First-principles data

formula, space group, system, theory, remark, result, measured
WSSe, P-6m2, "Se-site Bi (BiSe), site fraction 1/8", r²SCAN+D3(BJ), "doubtful: the moment doesn't fit the electron count, so bands are partly filled on this k-mesh", cell spin magnetic moment 0.769 μ_B; largest on-site spin moment 0.093 μ_B, -
Al3CuLa, -, "(100) slab, ca. 8 Å thick", DFT-LDA, -, WF 4.10 eV, -
CuZn2InSe4, I-42m, "neutral Se vacancy, 32-atom cell", r2SCAN meta-GGA, -, mean radial displacement of the defect's first coordination shell (positive outward) 0.024 Å; largest atomic shift in the host crystal 0.794 Å, -
Mg6SeTe5, P3m1, -, MACE-MPA-0 (machine-learned potential), -, elastic modulus C44 10.50 GPa, -
9R-ZnS, R3m, "(11-20) surface, 7.7 Å film", DFT (PBE), -, E_surf 0.38 J m⁻², -
Zr3HfO8, Pmm2, -, HSE03, -, calculated largest energy gap near the Fermi level 5.527 eV; calculated ε(lowest unoccupied) − ε(highest occupied) 5.527 eV, -
ScAuGe, P63mc, "neutral Ge-on-Au antisite, 36-atom cell", DFT (PBE), -, mean radial displacement of the defect's first coordination shell (positive outward) -0.042 Å; largest atomic shift in the host crystal 0.201 Å, -
InSe (indium monoselenide), R3m, "isolated sheet, 2 monolayers", PBE+D3(BJ), -, CBM effective mass 0.15 m₀, -
Bi3SbSe3Te3, -, "Se-site As (AsSe) (next to 3 Bi) in a sheet, site fraction 1/6", r2SCAN meta-GGA, -, unit-cell edge length a 4.236 Å; lattice parameter b 7.360 Å; geometric thickness (center to center of the outermost atoms) 7.405 Å; mean dopant-site bond length (CN = 3) 2.809 Å; relative change in area per atom -0.719 %, -
B2AsSb, R3m, "neutral vacancy on the B sublattice (VB) (next to 3 As and 1 Sb), cell size N_atoms = 28", revPBE, -, calculated largest energy gap near the Fermi level 0.669 eV; calculated ε(lowest unoccupied) − ε(highest occupied) 0.000 eV, -
CdBa3F8, Pm, "neutral vacancy on the Ba sublattice (VBa) (site 1 of 3), cell size N_atoms = 24", PW91, -, cell spin magnetic moment 2 μ_B; largest on-site spin moment 0.300 μ_B, -
B6N3As2P, P31m, -, DFT (PBE), -, atomic volume 9.5 Å3/atom, -
Fe2MoB4(001) slab, Immm, film thickness 18.8 Å, r2SCAN meta-GGA, doubtful: it includes the strain energy of another functional's geometry, E_surf 2.07 J m⁻², -
HfZrTi2Si8, Cm, -, DFT (PBE), -, mean density of states in a window of roughly ±0.4 eV centred on EF 0.269 states/eV per atom, -
CdO, Fm-3m, "(110) surface, 5.1 Å film", LDA (VWN), -, calculated electronic band gap 0.00 eV, "bulk CdO (rock-salt, Fm-3m): band gap 0.8 eV (298 K, indirect)"
Ta2O5 (tantalum pentoxide), Pmmn, "(010) surface, film thickness 19.5 Å", MACE-MPA-0 (machine-learned potential), doubtful, E_surf 0.69 J m⁻², -
FeCo, -, "(110) slab, ca. 8 Å thick", DFT (PBEsol), -, unit-cell edge length a 2.803 Å; lattice parameter b 3.964 Å; average nearest-neighbor distance 2.380 Å; geometric thickness (center to center of the outermost atoms) 5.976 Å, -
beta-SrSi2, I41/amd, -, r²SCAN+D4, doubtful: it includes the strain energy of another functional's geometry, ΔEf -0.41 eV per atom, "formation enthalpy -120.9 kJ/mol, or -0.4177 eV/atom (298 K, Knudsen effusion mass spectrometry and weight loss)"
Mn2CoPd, P4/mmm, "(110) surface, 4.1 Å film", DFT (PBEsol), doubtful, spin polarization P close to the Fermi level -5.40 %, -
InSc3N4(100) slab, I4/mmm, film thickness 11.3 Å, DFT (PBEsol), -, E_surf 1.16 J m⁻², -
MoHfCN, P3m1, -, MACE-MPA-0 (machine-learned potential), -, atomic volume 11.3 Å3/atom, -
HfCdAs2O8(100) slab, I-4m2, film thickness 3.4 Å, DFT (PBEsol), -, ionisation energy 6.99 eV, -
CSi3, P-4m2, "Si-site Al (AlSi) (next to 4 Si), site fraction 1/24", DFT (PBEsol), -, unit-cell edge length a 3.360 Å; c 5.137 Å; mean dopant-site bond length (CN = 4) 2.379 Å; relative change in volume per atom -0.548 %, -
Ga2PAs(100) slab, Pmn21, film thickness 7.9 Å, revPBE+D3, -, electron affinity χ 3.83 eV, -
LiInO(110) slab, P4/mmm, film thickness 6.2 Å, DFT-LDA, -, E_surf 0.66 J m⁻², -
GeO2 (germanium dioxide), P43212, -, MACE-MPA-0 (machine-learned potential), -, ΔEf -1.79 eV per atom, GeO2 (phase not stated): formation enthalpy -538 kJ/mol (298 K)
hafnon (hafnium silicate), -, "(110) surface, film thickness 4.7 Å", r2SCAN meta-GGA, -, electron affinity χ 3.78 eV, -
BiTeI (bismuth telluroiodide), P63mc, -, r²SCAN+D4, -, atomic volume 39.0 Å3/atom, -
Al4GaAs5(100) slab, Imm2, film thickness 4.0 Å, DFT (PBE), -, ionisation energy 5.54 eV, -
tetragonal hafnium oxide(100) slab, -, film thickness 7.1 Å, r2SCAN meta-GGA, -, electron affinity χ 1.78 eV, HfO2 (phase not stated): electron affinity 2.5 eV
Zn4CdSe5(11-20) slab, R3m, film thickness 8.2 Å, DFT (PBE), -, ionisation energy 5.72 eV, -
cubic titanium hydride, -, "Ti-site W (WTi), site fraction 1/16", DFT-LDA, -, mean density of states in a window of roughly ±0.4 eV centred on EF 0.457 states/eV per atom, -